Calculated properties

In$_2$SnSe$_5$ (P1) by PET-MAD-S 1.6 (machine-learned potential) (remark: without LO-TO splitting) -> top zone-centre optical mode 251 cm-1
MgCu$_2$Sn (P4/mmm) by DFT-PBEsol (remark: without LO-TO splitting) -> top zone-centre optical mode 272 cm-1
Mg$_2$Sn$_2$P$_3$As (C2) by hybrid DFT (HSE06) (remark: without LO-TO splitting) -> top zone-centre optical mode 360 cm-1
CoBiS (Pmn2$_1$), +0.75% isotropic strain within the (010) plane by SevenNet-l3i5 (machine-learned potential) (remark: without LO-TO splitting) -> top zone-centre optical mode 274 cm-1
ScZnAg$_2$ (P4mm) by DFT-PBEsol (remark: without LO-TO splitting) -> top zone-centre optical mode 203 cm-1
Si$_5$C$_3$Ge$_2$ (I$\bar{4}$m2), +1.6% isotropic strain within the (001) plane by PET-OMAD-S (machine-learned potential) (remark: without LO-TO splitting) -> top zone-centre optical mode 704 cm-1
CsPbBr$_3$ (R$\bar{3}$c) by DFT (LDA) (remark: without LO-TO splitting) -> top zone-centre optical mode 169 cm-1
ilmenite-type MnIrO$_3$ by DFT (r2SCAN) (remark: not the ground state; without LO-TO splitting) -> top zone-centre optical mode 582 cm-1
ScPdGa (P$\bar{6}$m2) by hybrid DFT (HSE06) (remark: without LO-TO splitting) -> top zone-centre optical mode 230 cm-1
Cd$_5$Se$_3$Te$_2$ (R3m) by MACE-MPA-0 (machine-learned potential) (remark: without LO-TO splitting) -> top zone-centre optical mode 179 cm-1
Rb$_2$PbCd$_2$Te$_4$ (C2/m), lattice fixed to that of Rb$_2$PbCd$_2$Se$_4$ by DFT (r2SCAN) (remark: without LO-TO splitting) -> top zone-centre optical mode 180 cm-1
MgScTa (I4mm) by PET-MAD-S 1.6 (machine-learned potential) (remark: without LO-TO splitting) -> top zone-centre optical mode 243 cm-1
MgO (Fm$\bar{3}$m), +3% shear deformation between [001] and [110] by DFT (LDA) (remark: without LO-TO splitting) -> top zone-centre optical mode 417 cm-1 [measured: unstrained MgO (rocksalt, Fm-3m): highest zone-centre phonon 396.5 cm⁻¹ (single crystal, 295 K, infrared reflectance)]
Al$_6$Pb$_5$ (R$\bar{3}$c) by DFT (r2SCAN) (remark: without LO-TO splitting) -> top zone-centre optical mode 289 cm-1
ZrTi$_2$SnS$_8$ (P2/m), +1.5% isotropic strain within the (001) plane by rVV10 (remark: without LO-TO splitting) -> top zone-centre optical mode 339 cm-1
β-WP$_2$, under biaxial strain of +2% in the (001) plane, other dimensions fixed by PET-OMAD-S (machine-learned potential) (remark: without LO-TO splitting) -> top zone-centre optical mode 496 cm-1 [measured: unstrained WP2 (Cmc21): highest zone-centre phonon 550 cm⁻¹ (single crystal, Raman scattering)]
quartz (SiO$_2$) (P3$_2$21) by rigid-ion Morse (force field) (remark: without LO-TO splitting) -> top zone-centre optical mode 1052 cm-1 [measured: highest zone-centre phonon 1157 cm⁻¹ (1.5 K, infrared reflectivity fit)]
Co3Ni (Pm-3m), at 4.5 GPa by DFT (LDA) (remark: without LO-TO splitting) -> top zone-centre optical mode 283 cm-1
SrAuIn$_2$Ge (I4mm) by SevenNet-l3i5 (machine-learned potential) (remark: without LO-TO splitting) -> top zone-centre optical mode 172 cm-1
Ag$_5$Li (Pmmm) by hybrid DFT (HSE06) (remark: without LO-TO splitting) -> top zone-centre optical mode 303 cm-1
SbS (P$\bar{3}$m1) by vdW-DF3-opt1 (remark: without LO-TO splitting) -> top zone-centre optical mode 264 cm-1
Cs$_2$TlIrCl$_6$ (Fm$\bar{3}$m) by vdW-DF3-opt2 (remark: without LO-TO splitting) -> top zone-centre optical mode 328 cm-1
Zn5S3Te2 (C2), +1.5% uniaxial strain along [010] by PET-OMat-S (machine-learned potential) (remark: without LO-TO splitting) -> top zone-centre optical mode 288 cm-1
B$_3$N$_2$P (I$\bar{4}$m2) by DFT-PBEsol (remark: without LO-TO splitting) -> top zone-centre optical mode 1035 cm-1